compound, space group, case, experiment, method, remark, result
CdZnS2, "R3m, no. 160", (10-10)-plane biaxial strain: -1%, -, PBEsol, without LO-TO splitting, maximum zone-center phonon frequency (no LO-TO splitting) 330 cm^-1
In2TlAlSb4, "P-4m2, no. 115", -, -, MACE-MPA-0 (machine-learned potential), -, minimum optical phonon frequency ω_min at the Γ point (imaginary modes negative) 31.41 cm^-1
RuCoNiSi6, "P3m1, no. 156", under 1.5 GPa, -, PBEsol, -, calculated VBM–CBM gap 0.00 eV
TaOS, Cmmm, -, -, r2SCAN, -, atomic volume 15.3 Å³ per atom
MoWSSe3, "P3m1, no. 156", +3% axial strain in the [0001] direction, -, B3LYP, -, calculated smallest direct gap 1.809 eV
BaTaO3, "Pm-3m, no. 221", (111)-plane biaxial strain: -2%, -, rev-vdW-DF2, -, atomic volume 13.5 Å³ per atom
MgCu2N2, P-3m1, -, -, r2SCAN, -, calculated VBM–CBM gap 0.00 eV
Sb2Te2Se, -, "ultrathin sheet, strained +2% along both in-plane axes", -, PBEsol, -, E_vac − E_CBM 4.37 eV
CoCu, "C2/m, no. 12", R-3m-ordered, -, r2SCAN, -, magnetization M 0.89 μB per atom
rock-salt tantalum carbide, "Fm-3m, no. 225", +3% axial strain along [001] at fixed cross-section, -, PBE, -, calculated VBM–CBM gap 0.00 eV
Mg2CoTa2O8, "C2/c, no. 15", -, -, PBE+U, -, E_form -2.98 eV/atom
CsAuTe, "Pmma, no. 51", -, "a = 6.211, b = 5.327, c = 7.172 Å (diffraction, on the paper's own axes)", PBEsol, doubtful, lattice constant a 5.924 Å; smallest first-neighbour distance of gold 2.613 Å; maximum first-shell bond length around gold 2.613 Å
CuTaS3, "Pnma, no. 62", -, -, optB88-vdW, -, effective mass of electrons 0.83 m0
Ge3Si, "P3m1, no. 156", (0001)-plane biaxial strain: -1.5%, -, GFN1-xTB (tight binding), -, atomic volume 23.2 Å³ per atom
Mg2Br3I, "P3m1, no. 156", -, -, PBE+D3(BJ), -, atomic volume 28.1 Å³ per atom
NiAs-type molybdenum mononitride, -, +2% axial strain in the [1-100] direction, unstrained MoN (P63mc): volume = 10.01 Å³/atom (diffraction), LDA, -, atomic volume 9.8 Å³ per atom